[HSE06+D3] orthorhombic CHN: calculated minimum direct band gap = 8.594 eV, hole conductivity effective mass (directional harmonic mean) = 2.845 m0
[DFT-HSE06] Y₂InGaC₂O₂ (P3m1): calculated minimum direct band gap = 2.418 eV
[SCAN0] Sr₂TeSe (P4/mmm): calculated minimum direct band gap = 2.454 eV
[DFT (LDA)] B1 GaN, -0.75% biaxial strain parallel to (110): calculated minimum direct band gap = 3.272 eV [experimental value: unstrained GaN (P63mc): band gap = 3.44 eV (direct)]
[HSE06+D3] C₇H₅Br₂NO₂ (P-1), P = 3 GPa: calculated minimum direct band gap = 3.763 eV
[revM06] Mg4ZnSeTe4 (Cm): calculated minimum direct band gap = 4.350 eV
[optB86b-vdW] AgSnGaF6 (P3), +1.5% biaxial strain in the (0001) plane: calculated minimum direct band gap = 3.725 eV
[r²SCAN0] Cu₂CdSiS₂Se₂ (Fmm2): calculated minimum direct band gap = 2.842 eV
[DFT-r2SCAN] BaAu₂SnSeS₃ (P1): calculated minimum direct band gap = 1.048 eV
[DFT-PBEsol] tetragonal GeO₂: calculated minimum direct band gap = 1.561 eV [experimental value: band gap = 4.68 eV (rutile, 10 K, optical absorption)]
[PBE0-1/3] Mg₂Zn₅STe₆ (Cm), in the unit cell of Mg₂Cd₅STe₆: calculated minimum direct band gap = 2.805 eV
[evGW0@r²SCAN] I₂Br (C2) (remark: doubtful: the step to a band edge, which was taken from another method's bands, may not hold here): calculated minimum direct band gap = 3.069 eV